DFT results

PdCoSi4 (space group P4/mmm), +1.5% biaxial strain in the (001) plane by DFT (PBEsol) → frequency of the lowest Γ-point optical mode (negative values denote imaginary frequencies) 143.0 cm⁻¹
tetragonal WRuO<sub>5</sub> (space group No. 107) by DFT (PBEsol) → magnetic moment per atom 0.13 Bohr magnetons per atom
AgZr2 (space group I4/mmm), on the lattice of CuZr2 by DFT-LDA (remark: without LO-TO splitting) → ω<sub>max</sub>(Γ) 239 cm⁻¹
Ba2ZrHfO6 (space group P4/mmm) by DFT (PBE) (remark: doubtful) → m<sub>h</sub>* (harmonic average over directions) 1.216 m_0
monoclinic Zn4TeSSe2 (space group Pm) by HSE06@PBE → theoretical band gap 1.63 eV
orthorhombic AlIn<sub>4</sub>Y<sub>3</sub>N<sub>8</sub> (space group No. 21), +4.5% uniaxial strain along [100], other dimensions held by DFT (PBEsol) → E(ε) − E(0) 21.24 meV per atom, uniaxial normal stress (compression negative) 11.40 GPa
Na4Fe4PAs3 (space group Pmm2) by DFT (PBEsol) → density ρ 4.721 g cm⁻³, average distance from each atom to its closest neighbor 2.475 Å, lattice parameter a 3.835 Å, lattice parameter b 7.666 Å, lattice parameter c 6.832 Å, mean bond length between the Fe site and its 8 nearest neighbours 2.495 Å
InAlN2 (space group P3m1), +2% biaxial strain in the (11-20) plane, other dimensions held by HSE06@PBE → theoretical min. direct gap 1.776 eV; vs experimental value: Al0.5In0.5N (alloy, wurtzite, P63mc): optical gap = 2.56 eV (film, sputtered on sapphire, degenerate n-type 10^20-10^21 cm-3, Burstein-Moss shifted)
orthorhombic SbTaO<sub>4</sub> (space group No. 65) by optB86b-vdW (remark: doubtful) → m<sub>h</sub>* (harmonic average over directions) 1.490 m_0
rhombohedral GaIn<sub>7</sub>AsSb<sub>7</sub> (space group No. 160) by PET-OMat-S (machine-learned potential) (remark: without LO-TO splitting) → ω<sub>max</sub>(Γ) 194 cm⁻¹
monoclinic Li<sub>2</sub>CO<sub>3</sub> (lithium carbonate) (space group No. 12) by PBE+D3 → mean atomic volume 8.9 Å³ per atom; vs experimental value: Li2CO3 (C2/c): volume = 9.74 Å³/atom (diffraction)
orthorhombic In<sub>3</sub>AgAu<sub>7</sub>Ni<sub>5</sub> (space group No. 38) by r²SCAN+rVV10 → density of states N(E) averaged over approximately E<sub>F</sub> ± 0.4 eV 0.577 states/eV per atom
Cd3Sn5O8 (space group Imm2) by r2SCAN meta-GGA → m<sub>h</sub>* (harmonic average over directions) 0.477 m_0
2H-MoTe2 (space group P63/mmc), at 1.5 GPa by LDA (VWN) → electron effective mass 0.45 m_0
C7Si5 (space group P3m1) by DFT (PBE) → mean atomic volume 10.1 Å³ per atom
NbS2, sheet by PW91+SOC → density of states N(E) averaged over approximately E<sub>F</sub> ± 0.2 eV 0.596 states/eV per atom